Calculated properties

compound  symmetry  functional  mean atomic volume [Å^3/atom]  experiment
orthorhombic ordered GeSe₀.₅S₀.₅  Pmc2₁  rev-vdW-DF2  22.2  -
tetragonal ordered Mg₀.₅Zn₀.₅O  P4/mmm  PBEsol  9.6  -
cubic Sc₂CuAg  Fm3̄m  LDA  17.4  -
vacancy-ordered double perovskite Cs2SnCl6  Fm-3m  PBEsol  30.9  volume 30.97 Å³/atom (diffraction)
ZnSiN2  P3m1  PET-OMat-S (machine-learned potential)  10.8  -
MgZn3O4  P3m1  PET-MAD-S 1.6 (machine-learned potential)  11.8  -
hexagonal Hf₅Zr  P6̄m2  PET-MAD-S 1.6 (machine-learned potential)  22.7  -
orthorhombic ordered Sn₀.₅Si₂.₅C  Amm2  GFN1-xTB (tight binding)  16.5  -